Computed values

crystal  symmetry  system  method  remark  result  measured
ferroelectric lithium niobate (11-20)  R3c, No. 161  7.7 Å thick film  PBEsol  -  mean NN distance 1.877 angstrom; z_max − z_min of the slab's atomic positions 7.943 angstrom; shortest interatomic distance 1.758 angstrom  -
LaSi2NbO8  I-4m2, No. 119  neutral Si vacancy defect (site 2 of 2), simulation box of 36 atoms  HSE06@PBE  -  theoretical max. energy gap near EF 3.431 eV; theoretical energy of the lowest unoccupied state relative to the highest occupied state 3.431 eV  -
HfZr3N4  Imm2  (100) surface, 7.9 Å film  PBEsol  -  WF 3.81 eV  -
TiPdSi2  Pmc21  -  PET-OMAD-S (machine-learned potential)  -  volume 14.5 Å3/atom  -
Pb2K4P2BrCl  Immm, No. 71  -  SevenNet-l3i5 (machine-learned potential)  doubtful: it relaxed to a cell whose proportions differ from the given one's by over 8%  VRH shear modulus G 8.88 GPa; E_VRH 23.58 GPa; highest zone-center phonon frequency of the computed cell 234.2 cm^-1; mixing energy relative to K2PbPCl and K2PbPBr in the Cmmm structure -1.816 meV/atom; νH 0.327; speed of sound (longitudinal, polycrystalline) 3.151 km s⁻¹  -
MoGeSi (1 0 0)  Pmn2_1, No. 31  3.4 Å thick film  r2SCAN  -  WF 4.54 eV  -
zirconium tin sulfide ZrSnS4  P2/m, No. 10  freestanding sheet, 2-layer-thick film  PBE+D3(BJ)  -  mean NN distance 2.557 angstrom; height difference Δz between the highest and lowest atoms 8.750 angstrom; average interlayer distance d 5.795 angstrom  -
β-LiAsSe2  -  -  PET-MAD-S 1.6 (machine-learned potential)  -  volume 22.8 Å3/atom  volume = 21.74 Å³/atom (100 K, diffraction)